Simulation summary

Within DFT-r2SCAN, the zirconium ruthenium silicide ZrRuSi [F-43m] is found to have a volume of 18.3 Å³ per atom. Measurements on ZrRuSi (P-62m) find a volume of 15.78 Å³/atom (diffraction).
Within DFT-r2SCAN, D022 tantalum trialuminide is found to have a volume of 15.7 Å³ per atom. As measured, it has a volume of 15.75 Å³/atom (293 K, diffraction).
Within r²SCAN+SOC, CaMg2 intermetallic [P6/mmm] is found to have a volume of 28.9 Å³ per atom. In experiments on CaMg2 (P63/mmc), the volume is 28.62 Å³/atom (diffraction).
Within GFN1-xTB (tight binding), zinc-blende BeSe [F-43m] is found to have a volume of 17.0 Å³ per atom.
Within DFT-r2SCAN, fcc copper is found to have a volume of 11.4 Å³ per atom. In the lab, Cu (Fm-3m) shows a volume of 11.81 Å³/atom (diffraction).
tetragonal lithium metaborate (+1.5% biaxial strain in the (001) plane) was studied in PW91, where its volume equals 7.4 Å³ per atom. Experiment gives unstrained LiBO2 (P21/c) a volume of 9.26 Å³/atom (diffraction).
Within PET-OMAD-S (machine-learned potential), ordered Ge0.75Sn0.25 [P-4m2] is found to have a volume of 25.6 Å³ per atom.
rutile stannic oxide [P42/mnm] (at 12 GPa) was studied in DFT-PBEsol, where its volume equals 11.6 Å³ per atom. When SnO2 (P42/mnm) at ambient pressure is measured, the volume is 11.92 Å³/atom (diffraction).
cubic rhenium trioxide was studied in RPBE, where its volume equals 13.9 Å³ per atom. In the lab, it shows a volume of 13.02 Å³/atom (diffraction).
Within PET-OMat-S (machine-learned potential), wurtzite indium(III) nitride [P63mc] (-0.5% uniaxial strain along [0001]) is found to have a volume of 16.0 Å³ per atom. Experiment gives unstrained InN (P63mc) a volume of 15.39 Å³/atom (diffraction).
magnesium cyanamide [R-3m] was studied in DFT-r2SCAN, where its volume equals 10.8 Å³ per atom.
Within PET-OMAD-S (machine-learned potential), Sr2SeO [P4/mmm] is found to have a volume of 24.2 Å³ per atom.
Within optB88-vdW, Cs2AuSbCl6 [Fm-3m] is found to have a volume of 31.0 Å³ per atom.
Within DFT-r2SCAN, ordered Ta0.5Nb0.5N [Pmm2] is found to have a volume of 10.8 Å³ per atom.
Within PET-OMAD-S+D3(BJ) (machine-learned potential), ordered Sn0.5Ge0.5O2 [I-4m2] (-3% biaxial strain in the (100) plane) is found to have a volume of 11.5 Å³ per atom.
Within DFT-PBE, A-type Y2O3 [P-3m1] is found to have a volume of 13.8 Å³ per atom. In the lab, Y2O3 (Ia-3) shows a volume of 14.90 Å³/atom (295 K, diffraction).
Within DFT-PBEsol, AgAl intermetallic [P213] is found to have a volume of 16.4 Å³ per atom. Experiment gives AgAl (R-3m) a volume of 17.18 Å³/atom (diffraction).
Within DFT-PBEsol, RuOs3Al8 intermetallic [Immm] is found to have a volume of 13.8 Å³ per atom.
Within DFT-PBEsol, the hafnium zirconium carbide HfZr2C3 [I4/mmm] is found to have a volume of 12.6 Å³ per atom.
WCu2Pt intermetallic [P4/mmm] was studied in PET-OMat-S (machine-learned potential), where its volume equals 14.1 Å³ per atom.
α-magnesium antimonide was studied in DFT-PBEsol, where its volume equals 25.8 Å³ per atom. Experimentally, it has a volume of 26.18 Å³/atom (diffraction).
NbTiMo2 [Fm-3m] was studied in DFT-r2SCAN, where its volume equals 16.2 Å³ per atom.
the aluminum niobium carbide AlNbC2 [P-6m2] was studied in DFT-PBEsol, where its volume equals 10.6 Å³ per atom.
ordered Ga0.5In0.5P [P3m1] was studied in PBEsol+D3(BJ), where its volume equals 22.3 Å³ per atom.